the Hubbard-I limit (on PBEsol, with multiplets scaled to measurement) predicts that Eu2 Na1 O6 Sb1 [R3, no. 146] has a valency of the lanthanide ion within Hubbard-I of 3 and a valence-band-to-4f charge-transfer energy of 3.1 eV.